Computed values

Crystal & Symmetry & System & Theory & Calculated electronic band gap [eV] & observed \\
\hline
Fe2CaSiP & I4mm & - & HSE06 hybrid DFT & 0.00 & - \\
hexagonal tungsten monocarbide & - & under +2.25% shear between [0001] and [11-20] & TM & 0.00 & unstrained WC (P-6m2): band gap 0 eV (a metal, no gap) \\
BSe (boron monoselenide) & P-3m1 & - & PBEsol0 & 3.23 & - \\
Al2InAs3 & Imm2 & under 1 GPa & r2SCAN meta-GGA & 1.68 & - \\
TiAl2ZnO6 & R3 & - & GW (G0W0@PBE) & 5.46 & - \\
SnAu4Ge3As4 & P1 & - & r²SCAN+D3(BJ)-ATM & 0.19 & - \\
H4NF & P-43m & under +1.5% shear between [110] and [001] & TPSS & 6.91 & - \\
AgZn3Ca6Ba2 & I4mm & - & r2SCAN meta-GGA & 0.00 & - \\
In5As2P3 & R3m & - & HSE06 hybrid DFT & 0.82 & In5As2P3 (alloy, F-43m): band gap 0.93 eV (film, 4 K, photoluminescence) \\
Heusler GaCo2Hf & - & - & HSE12 & 0.00 & - \\
CoCs2S2F & P-3m1 & +2.25% uniaxial deformation along [0001] & SOGGA11 & 0.57 & - \\
In3AlN3P & P3m1 & - & HSE06 hybrid DFT & 0.00 & - \\
K4NaCsI6 & C2/m & - & HSE06 hybrid DFT & 4.80 & - \\
AlOsMoLi & F-43m & under biaxial strain of +2.4% in the (001) plane, other dimensions fixed & HSE06 hybrid DFT & 0.00 & - \\
Mg3Zn2In & P4/mmm & - & HSE06 hybrid DFT & 0.00 & - \\
BaCdOPo & P63mc & +2.25% biaxial strain in the (10-10) plane & AM05 & 0.57 & - \\
Sn2CdPbSe4 & C2/m & under biaxial strain of +3% in the (010) plane, other dimensions fixed & DSH+SOC & 0.58 & - \\
Ta3AlC2 & P63/mmc & - & HSE06 hybrid DFT & 0.00 & - \\
InAlZr8 & P4/m & - & HSE06 hybrid DFT & 0.00 & - \\
Li2Rb2TeSe & Imma & - & HSE06 hybrid DFT & 3.06 & - \\
SnZrSe2Te2 & C2/m & - & HISS & 0.00 & - \\
InY5N6 & P2/m & - & HSE06 hybrid DFT & 1.62 & - \\
rock-salt SnP & Fm-3m & - & HSE06 hybrid DFT & 0.00 & - \\
SiO2 (silicon(IV) oxide) & Ibam & -2.4% equibiaxial strain in (010) & HISS & 8.82 & unstrained SiO2 (amorphous, fused silica): band gap 9.0 eV (298 K) \\